DFT results

Calculations on TaTi3CN in Imm2 with r2SCAN+SOC yield a calculated band gap E_g of 0.00 eV.
With mBEEF, we obtain for Bi2CuO4 in P4/ncc (remark: not the ground state) a calculated band gap E_g of 0.79 eV. In experiments on it, the band gap is 1.75 eV.
With LDA, we obtain for Cd5SSeTe3 in R3m (+0.8% uniaxial deformation along [0001]) a calculated band gap E_g of 0.00 eV.
Calculations on Heusler ScPd2In (in the unit cell of TiPd2In) with r²SCAN yield a calculated band gap E_g of 0.00 eV.
Calculations on HfTi2S6 in P-31m with HSE06+D3(BJ) yield a calculated band gap E_g of 0.75 eV.
With LC-ωPBE, we obtain for zinc-blende AlP in F-43m (+3.6% uniaxial strain along [111], other dimensions held) a calculated band gap E_g of 6.68 eV. In experiments on unstrained AlP (F-43m), the band gap is 2.5 eV (0 K).
Calculations on Na4AuBr2Cl in P2/m with DD-r2SCANH yield a calculated band gap E_g of 4.10 eV.
Calculations on K3VO4 in I-42m ((001) biaxial strain, ε = -2%) with LC-ωPBE yield a calculated band gap E_g of 10.64 eV.
With r2SCANh, we obtain for RbK2Br3 in P-3m1 (in the unit cell of RbK2I3) a calculated band gap E_g of 5.07 eV.
With HSE06, we obtain for La2YMoO6 in P1 (remark: not the ground state) a calculated band gap E_g of 2.65 eV.
Calculations on BaSrS2O8 in R-3 with HSE06 yield a calculated band gap E_g of 7.79 eV.
With HSE06, we obtain for Ga4NP2As in R3m (at 6 GPa) a calculated band gap E_g of 0.00 eV.
Calculations on Ta2NbV2N5 in P3m1 with HSE06 yield a calculated band gap E_g of 0.00 eV.
Calculations on γ-P3N5 in Imm2 (-3% uniaxial strain along [100], other dimensions held) with PBEsol yield a calculated band gap E_g of 2.59 eV. When P3N5 (amorphous) is measured, the optical gap is 5.1 eV (film, approximate value).
With HSE06, we obtain for Sr2ZnI6 in C2/m a calculated band gap E_g of 3.05 eV.
Calculations on MgYAu2Cd2 in P-3m1 ((0001) biaxial strain, ε = +1.5%) with r²SCAN yield a calculated band gap E_g of 0.00 eV.
Calculations on WPtRu in P4/nmm (in the unit cell of WPtCu) with HSE06 yield a calculated band gap E_g of 0.00 eV.
With HSE06, we obtain for Ti2Al in I4/mcm a calculated band gap E_g of 0.00 eV.
Calculations on CoCu in Pm-3m with HSE06 yield a calculated band gap E_g of 0.00 eV.
With evGW0@r2SCAN, we obtain for NaHgSbTe4 in I-4 a calculated band gap E_g of 1.83 eV.
Calculations on In4AlPAs4 in Imm2 (+3% uniaxial strain along [100]) with SOGGA11 yield a calculated band gap E_g of 0.27 eV.
Calculations on MoAs in P-6m2 (-3% uniaxial strain along [0001]) with rMS-RPBEl yield a calculated band gap E_g of 0.00 eV.
With r²SCAN, we obtain for Ag2ScGe in P4/mmm a calculated band gap E_g of 0.00 eV.
With DD-RSH-CAM+SOC, we obtain for RbLi2H3 in I4/mmm a calculated band gap E_g of 5.06 eV.
With PBEsol, we obtain for ZnAl2Se4 in P-42m a calculated band gap E_g of 2.04 eV. As measured, ZnAl2Se4 (I-4) has a band gap of 3.5 eV (single crystal, 298 K).
Calculations on trirutile MgTa2O6 with optB88-vdW yield a calculated band gap E_g of 2.96 eV. When it is measured, the band gap is 4.28 eV (absorption edge in optical transmission).
With rSCAN, we obtain for Cr3Si-type Mo3Sn a calculated band gap E_g of 0.00 eV.
With HSE06, we obtain for CoNiF2Br2 in Pm a calculated band gap E_g of 3.41 eV.
Calculations on Ca6Se3O2 in C2/m ((001) biaxial strain, ε = +0.5%) with GW (G₀W₀@HSE06) yield a calculated band gap E_g of 1.47 eV.
Calculations on LaTi2Si4 in I4/mmm with PBEsol yield a calculated band gap E_g of 0.00 eV.
With HSEsol+SOC, we obtain for Ta2W3C5 in Amm2 a calculated band gap E_g of 0.00 eV.
With HSE06, we obtain for ScGaN2 in Cm (-2% uniaxial strain along [010]) a calculated band gap E_g of 3.18 eV.